DFT results

We ran HSE06 on CdS (cadmium sulphide) [P6_3/mmc] and found that its theoretical direct gap E_g^dir is 1.71 eV and its theoretical band gap with SOC is 1.69 eV. Experiment gives CdS (P63mc) a band gap of 2.42 eV (bulk).
We ran HSE06 on La2(CN2)3 [C2/m] and found that its theoretical direct gap E_g^dir is 3.84 eV and its theoretical band gap with SOC is 3.81 eV.
When Al2Si9C9O4 [P3m1] is calculated with HSE06, the theoretical direct gap E_g^dir is 3.07 eV.
We ran HSE06 on PbO (lead(II) oxide) [Im-3] and found that its theoretical direct gap E_g^dir is 3.55 eV, its mass per unit volume is 6.50 g cm⁻³ and its energy relative to competing phases is 58 meV per atom. Measurements on PbO (P4/nmm) find a smallest direct gap of 2.84 eV (300 K, optical absorption). Measurements on PbO (phase not stated) find a density of 9.25 g/cm³ (powder).